| Formula | Symmetry | System | Functional | Theoretical bandgap energy [eV] | expt. |
|---|---|---|---|---|---|
| Ga<sub>31</sub>ReSb<sub>24</sub>As<sub>8</sub> | Cm | - | HSE06 | 0.91 | - |
| Sc<sub>4</sub>Cs<sub>4</sub>AsP<sub>7</sub>S<sub>28</sub> | P1 | - | HSEsol | 2.97 | - |
| ScAu<sub>7</sub>Ba<sub>4</sub>F<sub>32</sub> | P1 | - | HSE06 | 4.42 | - |
| TaGa<sub>16</sub>La<sub>7</sub>O<sub>36</sub> | P1 | - | HSE06 | 2.19 | - |
| CaMg8Hg15Cd8S32 | I-4 | - | HSEsol | 1.75 | - |
| CaBa<sub>2</sub>O<sub>3</sub> | P-3m1 | start: r²SCAN | GW (G0W0@r2SCAN) | 4.27 | - |
| wurtzite-stannite copper cadmium germanium sulfide | Pmn2<sub>1</sub> | - | DD-r2SCANH with spin-orbit coupling | 1.75 | band gap 2.05 eV (orthorhombic wurtzite-like, quoted from earlier experiment) |
| RhCu<sub>8</sub>Sr<sub>7</sub>O<sub>16</sub> | I4/mmm | - | r2SCAN+U | 0.63 | - |
| GaSiS3 | P-31m | - | G0W0 with spin-orbit coupling | 2.49 | - |
| Bi<sub>3</sub>TlO<sub>4</sub>Cl<sub>2</sub> | P4/mmm | - | HSE06 | 1.99 | - |
| Nb2CH2 | P-3m1 | - | PBEsol | 0.00 | - |
| AgAsS<sub>2</sub> | R-3 | - | HSE06 | 2.16 | AgAsS2 (phase not stated): band gap 2.08 eV (295 K, indirect, polarization perpendicular to crystal axis, indirect absorption edge) |